TaNi$_{3}$(100) surface [Pmmn, orthorhombic], film 8.5 angstroms in thickness by EAM (force field) → surface energy 2.09 J/m^2
Y$_{3}$TlZnP$_{4}$ [P-43m, cubic], neutral vacancy on the Y sublattice (VY), 36-atom host supercell by PBE (remark: doubtful) → net spin magnetisation per cell 0.902 μB
Ruddlesden-Popper Sr2TiO4 [I4/mmm], (001) surface, 12.5 Å film by WC (remark: doubtful: it includes the strain energy of another functional's geometry) → surface energy 0.81 J/m^2
CuAlSnO$_{4}$ [Imma, orthorhombic] by PBEsol (remark: doubtful) → N(E) within ~0.4 eV of E$_{F}$ 0.240 states/eV per atom, spin polarization near E$_{F}$ -32.19 %
ordered Zr$_{0.5}$Hf$_{0.5}$SSe [P-3m1, trigonal], neutral S-on-Se antisite (SSe), 24-atom supercell, elemental reference states by PET-OMat-S+D3(BJ) (machine-learned potential) → formation energy -0.55 eV
GeS, neutral S vacancy in a sheet, 32-atom cell by PBE (remark: doubtful) → ionization energy 4.78 eV
ordered Ge$_{2.5}$Si$_{1.5}$C [Cm, monoclinic] by PET-MAD-S 1.6 (machine-learned potential) → lowest Γ-point phonon frequency excluding acoustic modes (imaginary reported as negative) 90.02 cm⁻¹
RuPt(100) surface [Pmn2$_{1}$, orthorhombic], film 8.2 angstroms in thickness by PET-OMat-S (machine-learned potential) → surface energy 2.47 J/m^2
IrPt [R-3m] by LDA → enthalpy of formation 0.08 eV atom⁻¹
Cr, (111)-oriented slab, ~7 Å thick by PBEsol → N(E) within ~0.2 eV of E$_{F}$ 0.942 states/eV per atom
ordered Ga$_{0.5}$Al$_{0.5}$P [Pmn2$_{1}$, orthorhombic], (001) biaxial strain, ε$_{∥}$ = +1.5% by PBEsol → lattice parameter along the a axis 3.916 Å, b 7.831 Å, length of lattice vector c 5.372 Å
CsMn$_{2}$P$_{2}$ [I4/mmm, tetragonal] by PBEsol (remark: doubtful: the run may have ended in a false, metastable or unconverged electronic or spin state) → N(E) within ~0.4 eV of E$_{F}$ 0.711 states/eV per atom, spin polarization near E$_{F}$ -63.15 %, maximum site-projected spin moment 1.674 μB [observed: ordered moment = 2.94 μB (for Mn, 3.5 K, neutron powder diffraction)]
ordered Sn$_{0.5}$Ge$_{0.25}$Si$_{0.25}$ [Pmm2, orthorhombic], As at the Sn position (AsSn) (next to 2 Ge and 2 Sn), with 12.5% arsenic by PBEsol → N(E) within ~0.4 eV of E$_{F}$ 0.181 states/eV per atom
γ-TiCu [P4/nmm] by PBEsol → lattice parameter along the a axis 3.077 Å, length of lattice vector c 5.843 Å, ρ 6.690 g/cm^3, mean nearest-neighbor separation 2.566 Å, min. internuclear distance 2.525 Å [observed: a = 3.108, c = 5.887 Å (diffraction); TiCu (amorphous): density = 6.25 g/cm³]
SiO$_{2}$ [C2, monoclinic], neutral vacancy on the Si sublattice (VSi) (site 1 of 3), supercell size: 24 atoms, chemical potential limit: O-rich by PBEsol → formation energy 5.85 eV
BiI3 [P-31m], sheet, 2 layers by SCAN → ionization energy 6.62 eV [observed: BiI3 (R-3): ionisation energy = 6.3 eV (film, ultraviolet photoelectron spectroscopy)]